First-principles data

Q: What does GW (G0W0@r2SCAN) give for In2Al3As2Sb3 [R3m] ((0001)-plane biaxial strain: -3%)?
A: The calculated smallest direct gap is 1.240 eV.

Task: estimate the HSE result for BaSeI [Immm] (keeping the BaTeI lattice).
Answer: calculated smallest direct gap 3.134 eV

Task: estimate the r²SCAN result for LuInTe2 [R3m].
Answer: calculated smallest direct gap 1.636 eV

Task: estimate the HSE result for tribarium diarsenide (Ba3As2) [P-3m1].
Answer: calculated smallest direct gap 0.883 eV

Task: estimate the HSE result for Ga3AlP2As2 [Fmm2] (shear strain of +3.6% between the [010] and [001] directions).
Answer: calculated smallest direct gap 1.982 eV

Q: What does LDA give for Ba4O3 [P-43m] ((111)-plane biaxial strain: +3.6%) (remark: doubtful: the gap is so narrow that the bands may be crossed or inverted)?
A: The calculated smallest direct gap is 0.290 eV.

Q: What does r²SCAN give for AcHgO6I [P312] ((10-10)-plane biaxial strain: +1%)?
A: The calculated smallest direct gap is 2.087 eV.

Task: estimate the WC result for InGaN2 [P3m1] (at 3 GPa).
Answer: calculated smallest direct gap 0.345 eV
In the lab, In0.5Ga0.5N (alloy, wurtzite, P63mc) shows a band gap of 1.75 eV (film, 295 K, optical absorption).